First-principles data

ZnAlBS4 (space group I-4) by SevenNet-0 (machine-learned potential) => shear modulus (Hill average) 25.61 GPa, Young's modulus (Hill average) 66.64 GPa, elastic constant C11 85.17 GPa, elastic constant C12 35.06 GPa, elastic constant C13 47.38 GPa, elastic constant C33 73.10 GPa
orthorhombic K₄Cu₃Ag (space group Pmm2, No. 25) by HSEsol+SOC => volume 33.1 Å³ per atom
orthorhombic TaNb₃N₄ (space group Cmm2, No. 35) by optPBE-vdW => density of states within about 0.2 eV of the Fermi level 0.092 states/eV per atom
rhombohedral MgCdTe₂ (space group R3m, No. 160), -3% uniaxial strain along [0001] by BEEF-vdW => volume 35.5 Å³ per atom
V6IrAl (space group Pm-3) by HSE12 => volume 13.2 Å³ per atom
AlB3As2P2 (space group Fmm2) by HISS => Vickers hardness (empirical estimate) 16.89 GPa, longitudinal speed of sound in a polycrystal 8.600 km/s, transverse speed of sound in a polycrystal 5.363 km/s, elastic Debye temperature 722.0 K
tetragonal HfZrW₂V₄Ge₄ (space group I4mm, No. 107) by DFT (LDA) => density of states within about 0.4 eV of the Fermi level 0.597 states/eV per atom
LaGd3Y4Bi4 (space group C2/m) by DFT-PBEsol => bulk modulus 60 GPa
RhNiCu2 (space group Pmm2) by optPBE-vdW => density of states within about 0.2 eV of the Fermi level 1.169 states/eV per atom, mean Fermi velocity 2.302 10⁵ m/s, spin polarisation near the Fermi level -29.77 %, largest spin moment on one atom 0.525 μB
NaB2NbO6 (space group R-3) by DFT-PBEsol => static dielectric constant 13.6
CsNaCdO2 (space group C2/m) by MACE-MPA-0 (machine-learned potential) => lowest optical phonon at the zone centre (negative if imaginary) 16.52 cm⁻¹
orthorhombic Ti₃Ir₂CuGaAl₂ (space group Amm2, No. 38) by SevenNet-l3i5 (machine-learned potential) => lowest optical phonon at the zone centre (negative if imaginary) 69.47 cm⁻¹
rhombohedral Lu₂C₃N₆ (space group R3̄c, No. 167), +1.6% uniaxial strain along [1-100], other dimensions held by DFT-PBEsol => calculated smallest direct gap 4.036 eV
trigonal Ba₃O₂S (space group P3̄m1, No. 164) by DFT-PBEsol => mean electron effective mass 0.47 electron masses
rhombohedral InGaSSe (space group R3m, No. 160), -3% biaxial strain in the (0001) plane, other dimensions held by HSEsol => calculated band gap 1.83 eV
trigonal In₅GaSe₃S₃ (space group P3m1, No. 156), +1.5% biaxial strain in the (0001) plane by DFT (LDA) => volume 26.2 Å³ per atom
orthorhombic Ta₂O₅ (space group Pmmn, No. 59), at 20 GPa by hybrid DFT (HSE06) => calculated smallest direct gap 4.301 eV [expt.: Ta2O5 (Amm2) at ambient pressure: band gap = 4.0 eV (powder, diffuse reflectance)]
monoclinic HfTaPt₁₀ (space group C2/m, No. 12) by hybrid DFT (HSE06) => calculated band gap 0.00 eV
B2PAs (space group P-4m2), -3.6% uniaxial strain along [100], other dimensions held by hybrid DFT (HSE06) => calculated smallest direct gap 1.564 eV
W (space group Pm-3n), -0.75% biaxial strain in the (001) plane by hybrid DFT (HSE06) (remark: without LO-TO splitting) => highest zone-center phonon frequency 258 cm⁻¹
rhombohedral Cs₂Na₂HgAs₂ (space group R3̄m, No. 166) by hybrid DFT (HSE06) (remark: without LO-TO splitting) => highest zone-center phonon frequency 237 cm⁻¹
TiFe2Al (space group Fm-3m) by WC => calculated band gap 0.00 eV
Al2PSb (space group R3m) by MACE-MPA-0+D3(BJ) (machine-learned potential) => formation energy -0.26 eV per atom
monoclinic Cu₂MgSnS₂Se₂ (space group C2, No. 5) by SevenNet-l3i5 (machine-learned potential) => formation energy -0.56 eV per atom